DFT results

Crystal, Symmetry, System, Theory, Remark, V/N [Å³/atom], measured
rock-salt TiC, Fm-3m, -, MEAM (force field), -, 11, volume 10.13 Å³/atom (diffraction)
germanium disulfide, "I-42d, #122", +2% uniaxial strain along [110], PBE, -, 26, unstrained GeS2 (I-42d): volume 22.88 Å³/atom (diffraction)
GeSc2Se2Te2, Pmm2, -, PBE, -, 27, -
GaAl5Sb6, Pm, -, PBEsol, -, 29, -
ordered In0.5Ga0.5P, "Pmn2_1, #31", -, r²SCAN, -, 23, -
As2Au4Ba, "R-3m, #166", -, MACE-MPA-0 (machine-learned potential), -, 23, -
BaO3Sr2, "P-3m1, #164", -2% uniaxial strain along [0001], SevenNet-l3i5 (machine-learned potential), -, 19, -
NbMoS3Se, P3m1, -, LDA, -, 18, -
MgO6Zn5, "P3m1, #156", -2% uniaxial strain along [1-100], PET-MAD-S 1.6 (machine-learned potential), -, 12, -
wurtzite zinc selenide, "P6_3mc, #186", -, r²SCAN, -, 23, volume 22.39 Å³/atom (diffraction)
alpha-cesium lead iodide, -, -, MS2, -, 50, "CsPbI3 (Pnma): volume 47.46 Å³/atom (295 K, diffraction)"
CoNi3Sn4, "R3, #146", -, PBE, -, 16, -
CdAlS2Cl, P2/m, at 4.5 GPa, PBEsol+D3(BJ), -, 20, -
AsIPbSr, "Pmm2, #25", -, PBEsol, -, 45, -
Co3Mn, "Pmmm, #47", -, MEAM (force field), -, 11, -
LiMnS2, "R-3m, #166", -, PBE, not the ground state, 16, -
NbNi2Si4Zr, "Pmmm, #47", -, PBEsol, -, 14, -
WMoTe4, P-6m2, +0.8% biaxial strain in the (0001) plane, rev-vdW-DF2, -, 26, -
B5GaN3P3, "P3m1, #156", -, LDA, -, 9, -
Al2CsZn2, "I4/mmm, #139", -, LDA, -, 23, -
tausonite (strontium titanate), -, -0.8% uniaxial strain along [110], PBE, -, 12, unstrained SrTiO3 (Pm-3m): volume 11.85 Å³/atom (diffraction)
ordered Al0.8In0.2N, "Immm, #71", -, PET-OMat-S (machine-learned potential), -, 9, -
MoSSe, "P-6m2, #187", +2.4% biaxial strain in the (0001) plane, PET-OMAD-S+D3(BJ) (machine-learned potential), -, 18, -
Cu2AuIn, F-43m, at 8 GPa, PBEsol+D3(BJ), -, 14, -
Cr3NPd, "Pm-3m, #221", -, PBEsol, doubtful, 11, -
HfZrPdPtSi2, Pmc21, -, PBEsol, -, 16, -
trigonal selenium, "P3_221, #154", +0.5% biaxial strain in the (0001) plane, PBE+D3(BJ), doubtful: it relaxed to a cell whose proportions differ from the given one's by over 8%, 25, unstrained Se (P3121): volume 27.26 Å³/atom (diffraction)
ordered Si0.5Ge0.5, "C2/c, #15", at 1.5 GPa, MACE-MPA-0 (machine-learned potential), -, 21, -
AsPS6V2, "Cm, #8", -, PBE+D3(BJ), -, 19, -
Pb3HgSe4, R-3m, -, r²SCAN, -, 28, -
CdSSeSn, "R3m, #160", -, r²SCAN, -, 24, -
ordered AlP0.25As0.75, "Amm2, #38", -1.6% biaxial strain in the (001) plane, PBE, -, 22, -